Benchmark for Na3VS4 (P-421c)

Volume
- measured: 22.65 Å³/atom (293 K, diffraction)
- calculated, DFT (r2SCAN): 22.48 Å³/atom

Band gap
- measured: 2.1 eV (optical gap, roughly, at an unstated temperature, by diffuse reflectance, on a powder)
- calculated, DFT (r2SCAN): 1.75 eV
- calculated, hybrid DFT (HSE06): 2.47 eV